Simulation summary

At the rVV10 level, rhombohedral In$_{2}$B$_{3}$N$_{3}$As$_{2}$ (R3m, #160) (at 6 GPa) shows a calculated band gap of 0.00 eV.
At the GGA-PBEsol level, monoclinic Cd$_{10}$SSe$_{9}$ (Cm, #8) (+1.5% shear strain between [010] and [100]) shows an average electron effective mass of 0.05 m₀.
According to GGA-PBE, La2VCrO6 (P4/mmm) has a mean atomic volume of 11.9 Å³ per atom.
According to MACE-MPA-0 (machine-learned potential), monoclinic SrSc$_{2}$ZrO$_{6}$ (P2$_{1}$/c, #14) has a lowest Γ-point phonon frequency excluding acoustic modes (imaginary reported as negative) of -65.64 cm⁻¹.
According to GGA-PBEsol, trigonal In$_{6}$Sb$_{5}$N (P31m, #157) (-3.6% biaxial strain in the (0001) plane) has a DOS near E$_{F}$ (about ±0.4 eV) of 0.156 states/eV per atom, an E(ε) − E(0) of 27.11 meV atom⁻¹ and a direction-averaged in-plane stress σ$_{ip}$ (positive for tension) of -3.981 GPa.
According to GGA-PBEsol, beta-cristobalite silica (I-42d, #122) has a unit-cell parameter a of 4.967 Å, a lattice parameter c of 7.359 Å, a mass density of 2.198 g/cc and a mean nearest-neighbour (NN) spacing of 1.631 Å. When it is measured, a = 5.07, c = 7.17 Å (β-cristobalite). When SiO2 (amorphous, fused quartz) is measured, the density is 2200 kg/m³ (298 K).
At the GGA-PBEsol level, monoclinic GaAl (Cm, #8) (+2.25% shear strain between [001] and [010]) shows a DOS near E$_{F}$ (about ±0.2 eV) of 0.388 states/eV per atom, an E(ε) − E(0) of 0.764 meV atom⁻¹ and a shear stress τ of 0.608 GPa.
According to SevenNet-l3i5 (machine-learned potential), hcp Ni (P63/mmc) (at 4.5 GPa) has a mean atomic volume of 10.6 Å³ per atom. Experiment gives Ni (Fm-3m) at ambient pressure a volume of 10.94 Å³/atom (diffraction).
According to GGA-PBE, 4H-silicon carbide (+1.5% biaxial strain in the (0001) plane) has a hole effective mass (harmonic mean over directions) of 0.509 m₀, an E(ε) − E(0) of 8.191 meV atom⁻¹ and a direction-averaged in-plane stress σ$_{ip}$ (positive for tension) of 8.172 GPa. Measurements on unstrained SiC (4H, P63mc) find a hole mass of 1 m_e (300 K).
At the GGA-PBEsol level, trigonal Ga$_{3}$ScAl$_{2}$N$_{6}$ (P31m, #157) (+0.5% biaxial strain in the (0001) plane) shows an E(ε) − E(0) of 0.571 meV atom⁻¹ and a direction-averaged in-plane stress σ$_{ip}$ (positive for tension) of 1.925 GPa.
According to PET-OMat-S (machine-learned potential), LiPdIn2 (Fm-3m) has a polycrystalline longitudinal sound velocity of 3.569 km/s, a speed of sound (shear waves, polycrystal) of 1.783 km/s and a Debye temperature from elastic wave velocities of 226.6 K.
At the r²SCAN level, tetragonal NbSiO$_{4}$ (I4$_{1}$md, #109) shows a formation energy of -2.70 eV per atom.
According to LDA, tetragonal KBiZr$_{2}$O$_{6}$ (I-42m, #121) (at 4.5 GPa) has a unit-cell parameter a of 5.585 Å, a lattice parameter c of 8.280 Å, a mass density of 6.771 g/cc, a mean nearest-neighbour (NN) spacing of 2.154 Å and a ⟨d⟩ from the Bi site to its 4 NNs of 2.340 Å.
At the PET-OMat-S (machine-learned potential) level, rhombohedral germanium monosulfide (R3m, #160) shows a mean atomic volume of 21.1 Å³ per atom. In experiments on GeS (Pnma), the volume is 20.48 Å³/atom (diffraction).
According to GGA-PBE, orthorhombic Nb$_{3}$Ru$_{6}$Co$_{2}$Ni (Pmm2, #25) has a mean atomic volume of 13.9 Å³ per atom.
At the HSE level, monoclinic Sc$_{2}$In$_{3}$AlN$_{6}$ (Pm, #6) (+2% uniaxial strain along [100]) shows a calculated minimum direct energy gap of 2.773 eV.
According to GGA-PBEsol, PdRuSi (P-62m) (on the lattice of PdNiSi) has a mean nearest-neighbour (NN) spacing of 2.345 Å and a ⟨d⟩ from the Ru site to its 4 NNs of 2.314 Å.
At the revPBE+D3(BJ) level, MgCdS2 (P4/mmm) shows a formation energy of -1.19 eV per atom.
At the rev-vdW-DF2 level, orthorhombic Ta$_{2}$VC$_{3}$ (Immm, #71) (-1.5% biaxial strain in the (100) plane) shows a calculated band gap of 0.00 eV.
At the GFN1-xTB (tight binding) level, monoclinic NbMo$_{3}$S$_{7}$Se (Pm, #6) (remark: doubtful: it relaxed to a cell whose proportions differ from the given one's by over 8%) shows a mean atomic volume of 17.5 Å³ per atom.
According to SevenNet-0 (machine-learned potential), hexagonal Ta$_{3}$V$_{7}$Ge$_{6}$ (P-62m, #189) has a formation energy of -0.38 eV per atom.
According to LDA, cubic BaTiO3 (Pm-3m) has a calculated band gap of 1.75 eV. As measured, BaTiO3 (Pm-3m) has a band gap of 3.41 eV (thermal gap from high-temperature equilibrium conductivity (above 600 C), conductivity minimum vs PO2).
At the GFN1-xTB (tight binding) level, rhombohedral GeSi$_{4}$ (R3m, #160) (-0.75% biaxial strain in the (0001) plane) shows a hole effective mass (harmonic mean over directions) of 0.276 m₀, an E(ε) − E(0) of 1.382 meV atom⁻¹ and a direction-averaged in-plane stress σ$_{ip}$ (positive for tension) of -1.340 GPa.
At the mBJ level, tetragonal KCuO (I4/mmm, #139) shows an average electron effective mass of 0.63 m₀.